Simulation summary

| Formula | Space group | System | Method | Remark | Result | measured |
|---|---|---|---|---|---|---|
| Mg3Cd3S4Te2 | P3m1 | As substituting for Te (next to 3 Cd and 1 Mg), 1 in 8 | PBEsol+D3(BJ) | doubtful: the moment doesn't fit the electron count, so bands are partly filled on this k-mesh | net spin moment of the cell 0.556 μB; largest spin moment on one atom 0.213 μB | - |
| Pt3TeS5 | #8 | two-dimensional crystal, thickness 1 layer | r2SCAN+D3(BJ) | doubtful | ionization potential 5.53 eV | - |
| ordered BaIrSn0.5Si0.5 | #99 | Bi_Sn, on 1 of 4 sublattice sites | PBEsol | - | substitution energy 0.61 eV | - |
| ZrGaSe(100) slab | #129 | 9.1 Å thick film | HISS | doubtful: it includes the strain energy of another functional's geometry | surface energy 1.52 J/m² | - |
| MoPd7(100) slab | #139 | 9.7 Å thick film | r2SCAN | - | surface energy 1.92 J/m² | - |
| MgAl2Se4 | #82 | neutral V_Al (site 1 of 2), cell size N_atoms = 35 | r2SCAN | - | net spin moment of the cell 1 μB; largest spin moment on one atom 0.269 μB | - |
| SrTiSi2O7 | #63 | Sn_Si, on 1 of 8 sublattice sites | HSE06 | - | substitution energy 5.68 eV | - |
| CsRbAg6TeS3 | Cm | - | HSE06 | - | elastic Debye temperature 105.6 K | - |
| MgSc3Au2 | #26 | - | r2SCAN | - | lattice constant a 4.637 Å; lattice constant b 8.412 Å; lattice constant c 6.408 Å | - |
| HfZrNbS6 | #149 | - | optB86b-vdW | doubtful: it includes the strain energy of another functional's geometry | formation energy -1.52 eV per atom | - |
| Ni5Sn | #155 | Co_Ni (next to 9 Ni and 3 Sn), on 1 of 20 sublattice sites | PBEsol | - | substitution energy 0.44 eV | - |
| AuAg2Sn | #119 | Pt_Ag (site 1 of 2), on 1 of 16 sublattice sites | PBEsol | - | density of states within about 0.4 eV of the Fermi level 0.237 states/eV per atom | - |
| MgZr2Ti | #123 | - | SOGGA | - | density of states within about 0.4 eV of the Fermi level 0.951 states/eV per atom | - |
| Ca2Al3(100) slab | #43 | 10.1 Å thick film | LDA | doubtful: it includes the strain energy of another functional's geometry | surface energy 1.00 J/m² | - |
| ordered In0.6Al0.4P | #8 | Pb_Al (site 1 of 2), on 1 of 6 sublattice sites | r2SCAN | doubtful | calculated widest gap near the Fermi level 0.420 eV | In0.6Al0.4P (alloy, P63mc): band gap 2.23 eV (nanostructure, 300 K, photoluminescence) |
| ZrTiN | #59 | - | v2-sregTM | - | density of states within about 0.4 eV of the Fermi level 0.696 states/eV per atom | - |